1. MoNbSeTe$_3$ [#156], +3% biaxial strain parallel to (0001): rVV10 lowest optical phonon at the zone centre (negative if imaginary) 20.18 cm⁻¹
2. Nb$_7$Ti [#123]: HSE06 (remark: without LO-TO splitting) highest zone-center phonon frequency 222 cm-1
3. S$_3$Se$_3$Ti$_2$Zr [#156]: r2SCAN+D3(BJ) lowest optical phonon at the zone centre (negative if imaginary) 25.19 cm⁻¹
4. CdO$_6$Sn$_2$Zn [#146]: BEEF-vdW mean electron effective mass 0.17 m_e
5. PbSiSn [#164]: r2SCAN calculated band gap 0.00 eV
6. N$_3$TiZr$_2$ [#194]: PBEsol volume 13.0 Å³/atom
7. CdHgSe$_3$Zn [#8]: rMS-RPBEl (remark: doubtful: it includes the strain energy of another functional's geometry) formation energy -0.43 eV/atom
8. Ag$_3$AlLa$_2$ [#8]: r2SCAN volume 24.2 Å³/atom
9. B$_5$P$_3$Sb$_2$ [#160]: PBEsol volume 14.0 Å³/atom
10. Hf3TeSe5 [P31m]: GAM calculated band gap 0.39 eV
11. GeS$_2$ [#152], -0.75% biaxial strain parallel to (0001): PBEsol volume 22.3 Å³/atom; vs experiment: unstrained GeS2 (I-42d): volume = 22.88 Å³/atom (diffraction)
12. MoS$_2$Te$_2$Ti [#187]: r2SCAN+rVV10 volume 22.2 Å³/atom